According to r2SCAN, Nb1 Pt1 in Pm-3m has a mean atomic volume of 17 Å3/atom. At the EAM (force field) level, Al1 Co2 Cu5 in R-3m (uniaxially strained by -1.5% along [0001]) shows a mean atomic volume of 12 Å3/atom. At the PBEsol level, Cr1 Mg1 Ru2 Zn1 in Pmmn ((100) in-plane biaxial strain of +2.25%) shows a mean atomic volume of 14 Å3/atom. At the r2SCAN level, ordered W<sub>0.75</sub>Mo<sub>0.25</sub>O<sub>3</sub> in I4mm (uniaxially strained by +1.2% along [100]) shows a mean atomic volume of 14 Å3/atom. At the EAM (force field) level, Ag2 Au9 Cu1 in C2/m shows a mean atomic volume of 16 Å3/atom. At the PBEsol level, Ba1 O8 Pb5 Zr1 in Immm shows a mean atomic volume of 18 Å3/atom. At the r2SCAN level, As1 Mo1 P1 in Pca2<sub>1</sub> ((001) in-plane biaxial strain of +2%) shows a mean atomic volume of 16 Å3/atom. At the MACE-MPA-0+D3(BJ) (machine-learned potential) level, trigonal selenium shows a mean atomic volume of 29 Å3/atom. As measured, Se (P3121) has a volume of 27.26 Å³/atom (diffraction). At the PET-OMAD-S (machine-learned potential) level, B6 N5 Sb1 in Cm shows a mean atomic volume of 9 Å3/atom. At the SevenNet-0+D3(BJ) (machine-learned potential) level, C<sub>20</sub>H<sub>8</sub>Se<sub>2</sub> in P2<sub>1</sub>/c (remark: doubtful: it relaxed to a cell whose proportions differ from the given one's by over 8%) shows a mean atomic volume of 11 Å3/atom. According to r2SCAN, Al6 Ga1 N1 P6 in Cm has a mean atomic volume of 19 Å3/atom. According to r2SCAN, HgTe (mercury telluride) in P3<sub>2</sub>21 has a mean atomic volume of 33 Å3/atom. In experiments on HgTe (F-43m), the volume is 33.70 Å³/atom (diffraction). At the MACE-MPA-0 (machine-learned potential) level, Cd2 Pb3 Se6 Sn1 in P-3m1 shows a mean atomic volume of 27 Å3/atom. According to PBEsol, Dy1 H1 O2 in P2<sub>1</sub>/m has a mean atomic volume of 11 Å3/atom. At the PET-OMat-S+D3(BJ) (machine-learned potential) level, ordered AlSb<sub>0.5</sub>P<sub>0.5</sub> in I-42d shows a mean atomic volume of 25 Å3/atom. According to r2SCAN, magnesium aluminate spinel in Fd-3m has a mean atomic volume of 9 Å3/atom. Experiment gives it a volume of 9.45 Å³/atom (diffraction).